Computed values

r²SCAN gives TiB4 (space group C2/m) a mean atomic volume of 8 Å^3/atom.
r²SCAN predicts that Mg₈ThSi₇F₄₈ (space group R3̄, #148) has a mean atomic volume of 12 Å^3/atom.
r²SCAN predicts that SrPt (space group Fm3̄m, #225) has a mean atomic volume of 29 Å^3/atom.
r²SCAN gives YbAl3 (space group P63/mmc) a mean atomic volume of 19 Å^3/atom.
r²SCAN predicts that TaPt2 (space group Cmcm) has a mean atomic volume of 16 Å^3/atom. In the lab, it shows a volume of 15.90 Å³/atom (diffraction).
r²SCAN gives Zr₁₅Ni₁₆Sn₁₄Sb₂ (space group I4̄2m, #121) a mean atomic volume of 19 Å^3/atom.
r2SCAN+rVV10 gives Cu₃TaPdTe₄ (space group P4̄3m, #215) a mean atomic volume of 24 Å^3/atom.
r²SCAN gives SnO2 (space group Fd-3m) a mean atomic volume of 15 Å^3/atom. Experimentally, SnO2 (P42/mnm) has a volume of 11.92 Å³/atom (diffraction).